First-principles data

At the DFT-HSE06 level, orthorhombic copper metagermanate (Pmma, no. 51) (remark: relaxed again to an a axis 10% longer than its try's) shows a bulk modulus in HSE06 of 29 GPa, a shear modulus in HSE06 of 21 GPa and a Young's modulus in HSE06 of 50 GPa. In the lab, it shows a bulk modulus of 40 GPa.

According to DFT-HSE06, half-Heusler YPdSb (F-43m) has a bulk modulus in HSE06 of 96 GPa, a shear modulus in HSE06 of 49 GPa and a Young's modulus in HSE06 of 125 GPa.

At the DFT-HSE06 level, ZnCN2 (I-42d) shows a bulk modulus in HSE06 of 77 GPa, a shear modulus in HSE06 of 25 GPa and a Young's modulus in HSE06 of 66 GPa.

According to DFT-HSE06, orthorhombic NaGe2N3 (Cmc21, no. 36) has a bulk modulus in HSE06 of 156 GPa, a shear modulus in HSE06 of 89 GPa and a Young's modulus in HSE06 of 224 GPa.

At the DFT-HSE06 level, orthorhombic AlGa2N3 (Cmc21, no. 36) shows a bulk modulus in HSE06 of 204 GPa, a shear modulus in HSE06 of 121 GPa and a Young's modulus in HSE06 of 302 GPa.

At the DFT-HSE06 level, hexagonal BaGe3O4 (P-62c, no. 190) shows a bulk modulus in HSE06 of 40 GPa, a shear modulus in HSE06 of 22 GPa and a Young's modulus in HSE06 of 56 GPa.

At the DFT-HSE06 level, rhombohedral Bi2Ba3O8 (R-3m, no. 166) shows a bulk modulus in HSE06 of 64 GPa, a shear modulus in HSE06 of 13 GPa and a Young's modulus in HSE06 of 36 GPa.

According to DFT-HSE06, chalcopyrite SnMgAs2 has a bulk modulus in HSE06 of 53 GPa, a shear modulus in HSE06 of 25 GPa and a Young's modulus in HSE06 of 66 GPa.

At the DFT-HSE06 level, orthorhombic SnTi2PbO6 (Amm2, no. 38) shows a bulk modulus in HSE06 of 69 GPa, a shear modulus in HSE06 of 44 GPa and a Young's modulus in HSE06 of 109 GPa.

At the DFT-HSE06 level, BaLuCuS3 (Cmcm) shows a bulk modulus in HSE06 of 58 GPa, a shear modulus in HSE06 of 32 GPa and a Young's modulus in HSE06 of 82 GPa.

At the DFT-HSE06 level, Hg2CdTe2Se (Imm2) shows a bulk modulus in HSE06 of 43 GPa, a shear modulus in HSE06 of 16 GPa and a Young's modulus in HSE06 of 42 GPa.

According to DFT-HSE06, triclinic Bi4CaO8 (P-1, no. 2) has a bulk modulus in HSE06 of 78 GPa, a shear modulus in HSE06 of 24 GPa and a Young's modulus in HSE06 of 66 GPa.

According to DFT-HSE06, calcite-type FeBO3 (R-3c) has a bulk modulus in HSE06 of 198 GPa, a shear modulus in HSE06 of 105 GPa and a Young's modulus in HSE06 of 267 GPa. Measurements on it find a bulk modulus of 188 GPa (synchrotron powder XRD in a diamond anvil cell at room temperature) and a shear modulus of 115.1 GPa (trigonal, 298 K, Hill average from measured single-crystal stiffnesses, Brillouin scattering).

At the DFT-HSE06 level, tetragonal ScAuBa2O4 (P4/mmm, no. 123) shows a bulk modulus in HSE06 of 95 GPa, a shear modulus in HSE06 of 37 GPa and a Young's modulus in HSE06 of 98 GPa.

At the DFT-HSE06 level, arsenopyrite-type RuSbS shows a bulk modulus in HSE06 of 153 GPa, a shear modulus in HSE06 of 104 GPa and a Young's modulus in HSE06 of 254 GPa.

According to DFT-HSE06, monoclinic Al4SiO8 (C2/m, no. 12) has a bulk modulus in HSE06 of 205 GPa, a shear modulus in HSE06 of 119 GPa and a Young's modulus in HSE06 of 299 GPa. When Al4SiO8 (mullite, Pbam) is measured, the bulk modulus is 167.5 GPa (single crystal, 298 K, derived from single-crystal elastic constants, resonant ultrasound spectroscopy).